First-principles data

Compound, Symmetry, System, Method, Remark, Result, expt.
Li2IrO3, C2/m, -, SevenNet-0 (machine-learned potential), -, volume 13.2 Å³ per atom, -
Sn₂S₃Se, Imm2, -0.75% isotropic strain within the (001) plane, optB86b-vdW, -, computed smallest direct gap 0.643 eV, -
Nb3VC2N2, Cm, -, PBEsol, -, density of states within about 0.2 eV of the Fermi level 0.571 states/eV per atom, -
Cd3S2Se, P3m1, -1.5% biaxial strain in the (0001) plane, PET-OMAD-S (machine-learned potential), -, "energy relative to the unstrained cell 3.178 meV/atom; mean in-plane stress, positive in tension -1.335 GPa", -
Li2SrTaNbO7, Cmmm, -, SevenNet-l3i5 (machine-learned potential), -, shear modulus (Hill average) 70.80 GPa; Young's modulus (Hill average) 174.6 GPa; highest zone-centre vibration of the computed cell 866.6 cm⁻¹; energy relative to the I4mm order 0.599 meV/atom, -
Cs2CdPbBr6, Fm-3m, -, PBEsol, -, volume 36.4 Å³ per atom, -
Ga4Se3S, P3m1, P3m1 order with 17% unlike pairs, PBEsol+D3, -, computed band gap 0.91 eV, -
Cu3Au-type HfRh₃, -, -, PBEsol, -, formation energy -0.76 eV per atom, -
ScGaN₂, P4/mmm, -, LDA, -, elastic constant C44 159.0 GPa, -
ScAlO3, R3c, -, PBE, -, volume 10.0 Å³ per atom, ScAlO3 (Pnma): volume 9.30 Å³/atom (diffraction)
Al3NP2, C222, -, PBEsol, -, longest distance from P to its first shell of neighbours 2.361 Å, -
Cu₂Ga₂HfSnO₈, Imm2, -, r2SCAN, -, volume 11.6 Å³ per atom, -
In₃GaAl₂N₆, Cm, -, MACE-MPA-0 (machine-learned potential), -, formation energy -0.50 eV per atom, -
Ti₃Ru₅RhAl₃, P4mm, -, revPBE, doubtful: it includes the strain energy of another functional's geometry, formation energy -0.78 eV per atom, -
Ga₂TiO₅, C2/c, -, optB88-vdW, -, computed band gap 2.24 eV, -
CsCl-type VFe, -, -, r2SCAN, doubtful, density of states within about 0.2 eV of the Fermi level 0.895 states/eV per atom; mean Fermi velocity 3.701 10⁵ m/s; spin polarisation near the Fermi level 18.16 %; shear modulus (Hill average) 100.6 GPa; Young's modulus (Hill average) 233.8 GPa; elastic constant C11 248.2 GPa, shear modulus 65.6 GPa (ultrasonic pulse-echo)
SnGa₄Se₇, Pc, uniaxial strain ε = +1% along [001], PBEsol, -, computed smallest direct gap 1.718 eV, "unstrained SnGa4Se7 (monoclinic, Pc): band gap 2.55 eV (single crystal)"
ScCu, Pm-3m, cell parameters taken from YCu, PBEsol, -, density of states within about 0.2 eV of the Fermi level 0.813 states/eV per atom; mean Fermi velocity 4.323 10⁵ m/s, -
HfTiGe₂, Pmma, +3% isotropic strain within the (001) plane, LDA (VWN), -, density of states within about 0.2 eV of the Fermi level 0.484 states/eV per atom, -
La₃Co₂Sn₇, Cmmm, -, PBE, -, volume 24.9 Å³ per atom, volume 24.28 Å³/atom (diffraction)
Ni₂CoIn₃, Cmmm, -, PBEsol, "doubtful: the average over energy may be far from the value at the Fermi level itself, and can even change the other way", density of states within about 0.2 eV of the Fermi level 0.619 states/eV per atom, -
RbNbO3, Pm-3m, -, SevenNet-l3i5 (machine-learned potential), -, volume 13.8 Å³ per atom, RbNbO3 (P-1): volume 17.24 Å³/atom (diffraction)
TiSiO₄, F-43m, at a pressure of 1.5 GPa, PBE, -, electron effective mass 3.59 electron masses, -
ZnCdRh₄O₈, F-43m, -, PBE, -, computed smallest direct gap 0.715 eV, -
Ga3N2P, P63mc, at 6 GPa, AM05, -, volume 13.6 Å³ per atom, -
Mo₂Ru₂CN₃, P3m1, -, TPSS, -, density of states within about 0.2 eV of the Fermi level 0.830 states/eV per atom, -
BaAlSi, P-6m2, -, r2SCAN, -, elastic constant C13 21.64 GPa; elastic constant C33 81.20 GPa; elastic constant C44 37.63 GPa; Poisson's ratio (Hill average) 0.189; longitudinal speed of sound in a polycrystal 5.253 km/s; transverse speed of sound in a polycrystal 3.253 km/s, -
CsPbI₂Br perovskite, P4/mmm, -, revPBE+D3(BJ), -, energy relative to the Pmmm structure -12.47 meV/atom, -
RuNi₂AgAl₄, R-3m, -, PBE, -, formation energy -0.49 eV per atom, -
HgZnS₂, P3m1, -, LDA, -, computed smallest direct gap 0.325 eV, -
CuMnSeTe, Fmm2, -, PBE, not the ground state; doubtful: it includes the strain energy of another functional's geometry, formation energy -0.14 eV per atom, -
GeSi₂N₄, Pm, -1% isotropic strain within the (001) plane, GFN1-xTB (tight binding), doubtful, electron effective mass 1.34 electron masses, -